First-principles data

Crystal, Space group, System, expt., Method, Volume [Å³ per atom]
ScZrSb, P4/nmm, -, -, r²SCAN+D3(BJ)+SOC, 22.0
ZnCu2SiSe2Te2, Fmm2, -, -, HSE06 hybrid DFT, 24.2
BiLi2NaI6, R3, -, -, r2SCAN meta-GGA, 36.1
TlCsO2, R-3m, (0001) in-plane biaxial strain of -1.5%, -, r²SCAN+D3(BJ)-ATM, 17.8
PdTaTiHf, P4mm, -, -, DFT (PBEsol), 17.2
SnSi5, I-4m2, under uniaxial strain of +2.4% in the [110] direction, -, r2SCAN meta-GGA, 22.5
C5Si3, Cm, -, -, WC, 9.3
Cs3KAu2P2, Pm, -, -, PET-OMat-S+D3(BJ) (machine-learned potential), 32.6
PtSSe, C2/m, (100) in-plane biaxial strain of +2.4%, -, PET-OMat-S+D3(BJ) (machine-learned potential), 21.0
SnLa4P, P4/mmm, -, -, MS1, 32.5
Mg2CdO3, P-3m1, +1.6% biaxial strain in the (10-10) plane, -, DFT-LDA, 10.6
Sn2HfSe6, R-3, at p = 2 GPa, -, r²SCAN+D3(BJ)-ATM, 25.0
FeCaOS, P21, (100) in-plane biaxial strain of +1.2%, "unstrained FeCaOS (P63mc): volume = 17.29 Å³/atom (293 K, diffraction)", PET-OMat-S+D3(BJ) (machine-learned potential), 18.3
Sn5Ge4Si3, Cm, -, -, HSE06 hybrid DFT, 26.9
VMgAsO2F8, Cm, -, -, r²SCAN+D3(BJ), 13.8
La6IrO12, R-3, +0.8% uniaxial strain along [0001], -, r²SCAN+D3(BJ)-ATM, 16.0
Sn3Se4Te2, P3m1, at p = 2 GPa, -, r²SCAN+D3(BJ), 26.6
RuZrLiSb, F-43m, -, -, DFT (PBEsol), 16.2
TiZn3, P63/mmc, -, TiZn3 (Pm-3m): volume = 15.20 Å³/atom (diffraction), AM05, 14.0
BiYLaTe, Cm, -, -, SOGGA, 31.1
Nb2Mg3O8, C2/m, under uniaxial strain of -1.5% in the [001] direction, -, HSE06 hybrid DFT, 11.7
ZnAuTi4C2, P-6m2, -, -, MS2, 13.6
A15 trimolybdenum silicide, Pm-3n, -, volume = 14.58 Å³/atom (diffraction), HSE06 hybrid DFT, 14.3
4H-silver, P63/mmc, (0001) in-plane biaxial strain of -1%, unstrained Ag (P63/mmc): volume = 18.04 Å³/atom (diffraction), r2SCAN meta-GGA, 17.1
PbGa2Br6, R3, (0001) in-plane biaxial strain of -4.5%, -, HSE06+D3, 33.1
Ga6InP7, R3m, -, -, DFT (PBEsol), 20.8
TaPt8, I4/mmm, -, -, EAM (force field), 15.4
NiCo2FeN, P4/mmm, -, -, TM, 10.2
Ga6InP5As2, R3m, under uniaxial strain of -0.75% in the [11-20] direction, -, DFT (PBEsol), 21.4
CdMgSSe, P3m1, at p = 1.5 GPa, -, PET-OMAD-S (machine-learned potential), 24.7
β-GaS, P63/mmc, +1.5% uniaxial strain along [0001], unstrained GaS (P63/mmc): volume = 21.57 Å³/atom (diffraction), PET-MAD-S 1.6+D3(BJ) (machine-learned potential), 21.6
Sn3Ge4C, P3m1, -, -, GFN1-xTB (tight binding), 23.4